DFT results

When B33 NiTi (-1.5% (001) biaxial strain) is calculated with HSEsol (remark: without LO-TO splitting), the ω_max(Γ) is 278 cm-1. When SnSi3 (R-3m) (+1.5% (0001) biaxial strain) is calculated with CHGNet 0.3.0 (machine-learned potential) (remark: without LO-TO splitting), the ω_max(Γ) is 357 cm-1. When Sr3SSe2 (P-3m1) is calculated with HSE06 (remark: without LO-TO splitting), the ω_max(Γ) is 234 cm-1. We ran PBEsol on MoIrNiZn (I-4m2) (remark: without LO-TO splitting) and found that its ω_max(Γ) is 244 cm-1. We ran PBEsol on Be3MgSeTe3 (R3m) (uniaxial [0001] strain of -2.4%) (remark: without LO-TO splitting) and found that its ω_max(Γ) is 551 cm-1. We ran LDA on AlSn3Cu2 (Fmm2) (uniaxial [010] strain of -3.6%) (remark: without LO-TO splitting) and found that its ω_max(Γ) is 204 cm-1. In experiments on unstrained ZnSe (zinc blende, F-43m), the highest zone-centre phonon is 205 cm⁻¹ (powder, 300 K, Raman scattering). When zinc-blende ZnSe (F-43m) (+3% uniaxial strain along [001], other dimensions held) is calculated with r2SCAN+D3(BJ)-ATM (remark: without LO-TO splitting), the ω_max(Γ) is 199 cm-1. We ran PBEsol on PbSiTeO6 (P312) (remark: without LO-TO splitting) and found that its ω_max(Γ) is 715 cm-1.